DFT results

Task: estimate the M08-SO result for silver phosphate [I-42m].
Answer: calculated smallest direct gap 5.274 eV

Q: What does DFT-HSE06 give for In<sub>2</sub>GaN<sub>3</sub> [P-3m1]?
A: The calculated smallest direct gap is 1.673 eV.

Task: estimate the DFT-r2SCAN result for CdGeN2 [I-42d] (+0.8% biaxial strain in the (001) plane).
Answer: calculated smallest direct gap 1.174 eV

Q: What does DFT-PBEsol give for YIn<sub>2</sub>GaN<sub>4</sub> [Pm]?
A: The calculated smallest direct gap is 0.743 eV.

Task: estimate the DFT-HSE06 result for CdSe [Fm-3m] (+2% biaxial strain in the (001) plane, other dimensions held) (remark: doubtful).
Answer: calculated smallest direct gap 1.504 eV
In the lab, unstrained CdSe (α, P63mc) shows a band gap of 1.74 eV (298 K).

Task: estimate the DFT-HSE06 result for KCdP [P-6m2].
Answer: calculated smallest direct gap 1.007 eV

Task: estimate the GW (G0W0 from r2SCAN) result for Sc<sub>2</sub>ZnSnO<sub>6</sub> [R3] (+1% uniaxial strain along [0001]).
Answer: calculated smallest direct gap 5.113 eV

Q: What does M08-SO give for MgZn<sub>3</sub>O<sub>4</sub> [Amm2]?
A: The calculated smallest direct gap is 5.612 eV.
In the lab, MgZn3O4 (alloy, P63mc) shows a band gap of 3.83 eV (film, optical absorption).

Task: estimate the r2SCAN+D3(BJ) result for HfZrPtS<sub>6</sub> [P3m1] (+0.75% biaxial strain in the (0001) plane).
Answer: calculated smallest direct gap 1.476 eV

Q: What does DFT-HSE06 give for CaCd<sub>2</sub>Zn<sub>2</sub>Se<sub>5</sub> [R3m]?
A: The calculated smallest direct gap is 1.733 eV.

Task: estimate the LDA+U result for AuAlI<sub>4</sub> [I-4].
Answer: calculated smallest direct gap 2.201 eV

Task: estimate the rMGGAC result for 2H-silicon carbide [P6<sub>3</sub>mc] (-1.6% uniaxial strain along [1-100]).
Answer: calculated smallest direct gap 4.831 eV
Experimentally, unstrained SiC (3C, F-43m) has a smallest direct gap of 6.0 eV (298 K).

Task: estimate the DFT-r2SCAN result for In<sub>3</sub>AlN<sub>4</sub> [P-43m] (+1% biaxial strain in the (001) plane).
Answer: calculated smallest direct gap 0.824 eV

Q: What does GW (G0W0 from HSE06) give for LiZn2GaO4 [I-42m] (on the lattice of LiZn2AlO4)?
A: The calculated smallest direct gap is 4.530 eV.

Task: estimate the PBEsol+SOC result for Ba<sub>2</sub>AsP<sub>7</sub> [P1].
Answer: calculated smallest direct gap 0.791 eV

Q: What does vdW-DF-C09 give for KAgO<sub>2</sub> [Pmmm]?
A: The calculated smallest direct gap is 0.870 eV.

Task: estimate the rVV10 result for BiIn<sub>2</sub>LaTe<sub>6</sub> [Cm].
Answer: calculated smallest direct gap 0.451 eV

Q: What does GW (G0W0 from r2SCAN) give for Zn<sub>2</sub>Hg<sub>3</sub>Te<sub>5</sub> [I-4m2]?
A: The calculated smallest direct gap is 0.696 eV.

Task: estimate the HSEsol result for TiGeO4 [I-4m2] (-1.2% biaxial strain in the (001) plane).
Answer: calculated smallest direct gap 4.241 eV

Task: estimate the r2SCAN+D3(BJ) result for kesterite-type CZTSe (remark: doubtful: the gap is so narrow that the bands may be crossed or inverted).
Answer: calculated smallest direct gap 0.120 eV
When it is measured, the band gap is 1.04 eV.

Task: estimate the DFT-r2SCAN result for CaCu2SiS4 [I-42m] (+1.6% uniaxial strain along [100]).
Answer: calculated smallest direct gap 2.336 eV

Task: estimate the DD-RSH-CAM+SOC result for Pb4ZnS4Se [R3m].
Answer: calculated smallest direct gap 0.990 eV

Q: What does BEEF-vdW give for Ca<sub>6</sub>S<sub>5</sub>Se [C2/m]?
A: The calculated smallest direct gap is 3.085 eV.

Task: estimate the DD-RSH-CAM result for Cs<sub>2</sub>RbAsF<sub>6</sub> [Fm-3m] (+1.6% uniaxial strain along [110]).
Answer: calculated smallest direct gap 8.532 eV

Q: What does MS2 give for LiTiPtAl [F-43m]?
A: The calculated smallest direct gap is 1.587 eV.

Task: estimate the DFT-HSE06 result for SrPdF<sub>6</sub> [Fm-3m].
Answer: calculated smallest direct gap 4.550 eV

Task: estimate the HLE16 result for BaMgHfSe4 [P4/nbm].
Answer: calculated smallest direct gap 3.031 eV

Task: estimate the N12 result for BeZn<sub>3</sub>S<sub>4</sub> [P-43m] (+1.6% uniaxial strain along [001], other dimensions held).
Answer: calculated smallest direct gap 3.023 eV

Q: What does AM05 give for Ba<sub>2</sub>ZnTe<sub>2</sub>F<sub>2</sub> [P-4m2] (+3.38% shear strain between [001] and [100])?
A: The calculated smallest direct gap is 1.495 eV.

Task: estimate the vdW-DF-cx result for MoSeTe [R3m] (-3% biaxial strain in the (0001) plane).
Answer: calculated smallest direct gap 1.268 eV

Q: What does DFT (LDA) give for SnSi<sub>2</sub>Ge<sub>3</sub> [I-4m2] (+1% uniaxial strain along [001])?
A: The calculated smallest direct gap is 0.183 eV.

Task: estimate the r2SCAN0 result for Ga<sub>3</sub>P<sub>2</sub>As [P3m1] (+1.5% biaxial strain in the (0001) plane).
Answer: calculated smallest direct gap 2.817 eV